DFT results

- GaBAs2(11-20) [No. 156], 14.6 Å film: mTASK calculated lowest direct bandgap 1.355 eV
- cesium actinium sulfide (CsAcS2) [No. 166], (11-20) slab, 6.6 Å film: HSEsol calculated lowest direct bandgap 2.606 eV
- calcium bismuth oxide (CaBi2O6) [No. 162], (11-20) slab, 8.3 Å film: PBEsol calculated lowest direct bandgap 0.742 eV
- LiSbF6 [R-3], (10-10) surface, 4.5 Å film: HISS+SOC calculated lowest direct bandgap 2.736 eV
- lead bismuth sulfide (PbBi2S4) [No. 166], atomically thin sheet, 2 layers: BEEF-vdW calculated lowest direct bandgap 1.258 eV
- Pb2SeTe(100) [No. 141], 9.4 Å film: HISS calculated lowest direct bandgap 1.145 eV [expt.: bulk PbSe0.5Te0.5 (alloy, Fm-3m): band gap = 0.3 eV (300 K, optical gap)]
- Gd2S3-type scandium oxide(100), 8.4 Å film: PBEsol calculated lowest direct bandgap 2.765 eV [expt.: bulk Sc2O3 (Ia-3): band gap = 5.7 eV]
- CdZnS2 [Cm], (010) surface, 7.9 Å film: HISS calculated lowest direct bandgap 3.480 eV
- ZnAs2 [P43212]: HSEsol calculated lowest direct bandgap 1.685 eV [expt.: ZnAs2 (P21/c): band gap = 1.05 eV (a direct gap, at an unstated temperature, from exciton absorption spectra)]
- Sr2AsI, thin film exposing the (11-20) face, about 9 Å thick (on the ordered crystal's own axes), with P for the outermost As: HSE06 calculated lowest direct bandgap 1.830 eV
- In2Ga3As4Sb(100) [No. 119], 8.4 Å film: PBEsol calculated lowest direct bandgap 0.541 eV
- silver gold vanadium sulfide (Ag2AuVS4) [No. 121], (100) slab, 11.1 Å film: HSE06 calculated lowest direct bandgap 1.215 eV